First-principles data

Crystal  Space group  expt.  Theory  Remark  Bulk modulus [GPa]
orthorhombic zinc diphosphide  Pna2_1  ZnP2 (P43212): bulk modulus 63.6 GPa (by ultrasound, on a single crystal)  DFT-PBEsol  -  78
rhombohedral Zn2CdMg2O5  R3m  -  MACE-MPA-0 (machine-learned potential)  -  108
monoclinic Cu3InY2O6  C2/m  -  MACE-MPA-0 (machine-learned potential)  -  112
Ca2CdSe3  Immm  -  DFT-PBEsol  -  47
tetragonal Sn2IrCo3Sc6  I4mm  -  SevenNet-0 (machine-learned potential)  -  106
monoclinic MnCd2I2Cl4  C2/m  -  rVV10  -  20
tetragonal Rh2IrYC  P4/mmm  -  PET-OMat-S (machine-learned potential)  -  206
orthorhombic Cu2Nb  Immm  -  PET-OMat-S (machine-learned potential)  doubtful: it relaxed to a cell whose proportions differ from the given one's by over 8%  160
Sc5Al3N8  Immm  -  DFT-PBEsol  -  221
trigonal Zn3CdS3Se  P3m1  -  PET-OMAD-S (machine-learned potential)  -  67
tetragonal PbIn2CdAs4  I-42m  -  PET-OMAD-S (machine-learned potential)  -  50
LiCaSeCl  R3m  -  DFT-PBEsol  -  22